Calculated properties

Ca3MgAg2 [P4/mmm] was studied in PET-MAD-S 1.6 (machine-learned potential), where its energy of formation equals -0.22 eV/atom.
Within r2SCAN+SOC, monoclinic PtNb2Ta2 [Cm] (uniaxial [010] strain of +3.6%, laterally clamped) is found to have a density of states within about 0.2 eV of the Fermi level of 0.772 states/eV per atom.
tetragonal PdMoTiHf [P4mm] was studied in DFT (PBEsol) (remark: without LO-TO splitting), where its top optical phonon equals 279 cm-1.
monoclinic PbNbMg2 [C2/m] was studied in HISS, where its density of states within about 0.4 eV of the Fermi level equals 0.370 states/eV per atom.
ThOHCl [R-3m] was studied in r2SCAN+D4, where its energy of formation equals -2.62 eV/atom.
hexagonal ScHBr2 [P63/mmc] was studied in rVV10, where its density equals 4.353 g/cm³, its mean distance to the nearest neighbour equals 2.446 Å, its lattice constant a equals 3.621 Å, its lattice constant c equals 13.83 Å and its mean distance from the Sc site to its 3 nearest neighbours equals 2.090 Å.
Within rVV10, trigonal PtHf2Te6 [P-3m1] is found to have an energy of formation of -0.61 eV/atom.
trigonal Cu2MgSe2 [P-3m1] was studied in DFT (r2SCAN), where its hole mass (harmonic mean over directions) equals 0.632 m_e.
Within BEEF-vdW, monoclinic ZnAg2SiS2TeSe [Cm] (remark: doubtful: the gap is so narrow that the bands may be crossed or inverted) is found to have a calculated band gap of 0.14 eV.
In2Al5As4Sb3 [R3m] was studied in N12, where its energy of formation equals -0.12 eV/atom.
Within DFT (PBEsol), tetragonal Pd3NiNb4Ta4 [I4mm] (external pressure of 3 GPa) is found to have a density of states within about 0.4 eV of the Fermi level of 0.765 states/eV per atom.
Within hybrid DFT (HSE06), tetragonal TaGaBa2O6 [P4/mmm] (remark: doubtful: it includes the strain energy of another functional's geometry) is found to have an energy of formation of -2.83 eV/atom.
Within HSEsol, trigonal SnZn2S2Se [P3m1] is found to have a mean electron mass of 0.20 m_e.
Within DFT (r2SCAN), hexagonal Zn2CuMg [P63/mmc] is found to have a density of states within about 0.2 eV of the Fermi level of 0.219 states/eV per atom.
Within DFT-LDA, orthorhombic CaSrF4 [Cmmm] is found to have a volume of 16.7 Å³/atom.
antifluorite Li2O (ε_[001] = -1%, uniaxial) was studied in DFT (PBEsol), where its volume equals 8.0 Å³/atom. Experimentally, unstrained Li2O (Fm-3m) has a volume of 8.19 Å³/atom (diffraction).
cubic Pd [Fm-3m] (under biaxial strain of +1.5% in the (111) plane) was studied in DFT (PBEsol), where its calculated band gap equals 0.00 eV. As measured, unstrained Pd (Fm-3m) has a band gap of 0 eV (a metal, no gap).
orthorhombic InAgPdCo [Pmmm] was studied in rMS-RPBEl, where its energy of formation equals -0.09 eV/atom.
Na2AgBr3 [Immm] (on the lattice of Na2AgCl3) was studied in HISS+SOC, where its calculated band gap equals 4.29 eV.
Within hybrid DFT (HSE06), tetragonal Bi2CdSrCs2 [P-4m2] is found to have a bulk modulus of 16 GPa.
Within DFT (r2SCAN), trigonal Ge2BO3Br [P321] is found to have a hole mass (harmonic mean over directions) of 1.212 m_e.
tetragonal AlFe2 [I4/mcm] was studied in SOGGA, where its net moment equals 1.39 μB/atom.
Within AM05, trigonal Ga2Ni2MgLa [P-3m1] (external pressure of 3 GPa) is found to have a volume of 17.0 Å³/atom.
tetragonal Ag2NbZr3 [P4/mmm] was studied in MACE-MPA-0 (machine-learned potential), where its shear modulus (Hill average) equals 25.72 GPa, its Young's modulus (Hill average) equals 71.42 GPa, its elastic constant C11 equals 125.0 GPa, its elastic constant C12 equals 99.87 GPa, its elastic constant C13 equals 94.04 GPa and its elastic constant C33 equals 135.3 GPa.